Crystal  Space group  System  expt.  Method  Remark  Result
CoAl2  Fm-3m, No. 225  -  -  DFT-PBEsol  -  elastic constant C44 48.56 GPa; Poisson's ratio (Hill average) 0.318; longitudinal speed of sound in a polycrystal 6.789 km/s; transverse speed of sound in a polycrystal 3.511 km/s; elastic Debye temperature 476.9 K
Y3TiCo8  R3m  at 2.5 GPa  -  DFT-r2SCAN  doubtful  change in volume -1.932 %
In4BAs3Sb2  R3m, No. 160  +1% biaxial strain in the (11-20) plane  -  DFT-PBEsol  -  energy relative to the unstrained cell 1.716 meV/atom; mean in-plane stress, positive in tension 1.067 GPa
Au3CuSn3  R-3  -  -  PET-OMat-S (machine-learned potential)  -  volume 23.0 Å³ per atom
UCdO4  R-3m, No. 166  -  -  DFT-PBEsol  -  hole mass (harmonic mean over directions) 1.305 m_e
TaNbS5  Pm  -  -  DFT-r2SCAN  -  formation energy -0.75 eV per atom
MgPd2Zn  Fm-3m  -  -  DFT-r2SCAN  -  volume 14.7 Å³ per atom
Sc2ZrCo3  P4/mmm, No. 123  -  -  vdW-DF-cx  doubtful: it includes the strain energy of another functional's geometry  formation energy -0.38 eV per atom
YbMnIn5  P4/mmm, No. 123  -  -  v2-sregTM  4f moments left out  magnetic moment 0.46 μB per atom
HfGeO4 (hafnium germanate)  C2/m, No. 12  -  -  DFT-HSE06  -  calculated smallest direct gap 5.698 eV; median energy of the optical transitions 11.52 eV
Hf2Sc4CuAu  Pmmm, No. 47  -  -  DFT-PBEsol  -  volume 20.0 Å³ per atom
1T-titanium(IV) selenide  P-3m1, No. 164  -0.75% uniaxial strain along [1-100]  -  r²SCAN+D3(BJ)  -  density of states within about 0.2 eV of the Fermi level 0.225 states/eV per atom; mean Fermi velocity 3.355 10⁵ m/s; energy relative to the unstrained cell 0.529 meV/atom; uniaxial stress, positive in tension -0.869 GPa
Bi2O2Te (bismuth oxytelluride)  I4/mmm, No. 139  -  -  LDA+SOC  -  density of states within about 0.2 eV of the Fermi level 0.071 states/eV per atom
LuNiSi  I41md, No. 109  -  -  DFT-HSE06  -  volume 17.2 Å³ per atom
Sc4PbAsTe2  P2/m, No. 10  -  -  OFR2  -  volume 23.9 Å³ per atom
Ta3W3Mo2  Immm, No. 71  +2.4% uniaxial strain along [001]  -  r²SCAN+D3(BJ)-ATM+SOC  -  calculated band gap 0.00 eV
Mn3Sn  P63/mmc, No. 194  -  ordered moment = 3 μB (for Mn, by neutron diffraction)  MS-PBEl  -  density of states within about 0.2 eV of the Fermi level 0.648 states/eV per atom; spin polarisation near the Fermi level -6.16 %; largest spin moment on one atom 1.762 μB
V2ZnO  Cmcm, No. 63  -  -  N12  -  density of states within about 0.2 eV of the Fermi level 0.617 states/eV per atom
Sc4PdNi3  R-3m, No. 166  -  -  MACE-MPA-0 (machine-learned potential)  -  lowest optical phonon at the zone centre (negative if imaginary) 80.17 cm⁻¹
Pt2NiCo3  C2/m  -  -  DFT-PBEsol  -  magnetic moment 1.10 μB per atom
baddeleyite (zirconium(IV) oxide)  -  +4.5% shear strain between [010] and [100]  -  DFT-PBEsol  doubtful  electron effective mass 1.47 electron masses
SmAg2Ge2  I4/mmm, No. 139  -1% biaxial strain in the (001) plane  -  mTASK  -  density of states within about 0.2 eV of the Fermi level 1.250 states/eV per atom; spin polarisation near the Fermi level 80.87 %; largest spin moment on one atom 5.463 μB
Hf3Pt2NiAl3  P-62m  -  -  DFT (LDA)  doubtful: it includes the strain energy of another functional's geometry  formation energy -0.92 eV per atom
CaGe2Te3  Immm, No. 71  -  -  DFT-PBEsol  without LO-TO splitting  highest zone-center phonon 227 cm⁻¹
La2Mo2C3  C2/m, No. 12  -  -  optPBE-vdW  -  density of states within about 0.2 eV of the Fermi level 0.433 states/eV per atom
FeS (iron monosulfide)  P63/mmc, No. 194  on the lattice of VS  unstrained FeS (NiAs type, P63/mmc): ordered moment = 4 μB (for Fe)  vdW-DF2  -  density of states within about 0.2 eV of the Fermi level 1.222 states/eV per atom; mean Fermi velocity 2.526 10⁵ m/s; spin polarisation near the Fermi level -19.96 %; largest spin moment on one atom 2.310 μB
AlSiTe3  C2/m, No. 12  -  -  DFT (LDA)  -  calculated band gap 1.05 eV
ordered Ga0.5Al0.5P0.5As0.5  P3m1, No. 156  +3% biaxial strain in the (0001) plane, other dimensions held  -  QSGW  -  calculated smallest direct gap 2.053 eV
CrV3P4  Pm  -  -  DFT-PBEsol  -  volume 12.6 Å³ per atom
Rb2Al2BiAsH2  Pm  -1.6% uniaxial strain along [010]  -  DFT-r2SCAN  -  electron effective mass 0.15 electron masses
Zr4V5  I4/mmm, No. 139  on the lattice of Ta4V5  -  DFT-PBEsol  -  density of states within about 0.2 eV of the Fermi level 1.370 states/eV per atom
GeAt2  P63mc, No. 186  -  -  rev-vdW-DF2  -  hole mass (harmonic mean over directions) 1.165 m_e